First-principles data

dysprosium gallium garnet (Dy3Ga5O12); HSEsol; ΔHf: -2.78 eV atom⁻¹
SbF3 [Ama2]; B3LYP; cell volume per atom: 18.5 A^3/atom; vs expt.: volume 16.76 Å³/atom (diffraction)
Heusler Ru2HfSn [Fm-3m]; HSE06, corrected for spin-orbit coupling; calculated smallest direct gap: 0.38 eV
scheelite-type CaMoO4; r2SCAN meta-GGA; atomization energy per atom: 5.92 eV atom⁻¹
BaIn2O4 [P21/c]; MS2; cell volume per atom: 14.8 A^3/atom; vs expt.: volume 14.68 Å³/atom (diffraction)
orthorhombic LaScO3 [Pnma], on the r2SCAN structure; PBE0; calculated VBM–CBM gap: 6.61 eV; vs expt.: band gap 6.0 eV (onset of optical conductivity)
L12 PtCu3; PBE0; cell volume per atom: 12.8 A^3/atom
Ti3AlC2 [P63/mmc]; AM05; cell volume per atom: 12.4 A^3/atom